First-principles data

cubic perovskite CoKF₃ by DFT (PBE) => average volume per atom 13.9 Å³/atom [expt.: volume 13.49 Å³/atom (diffraction)]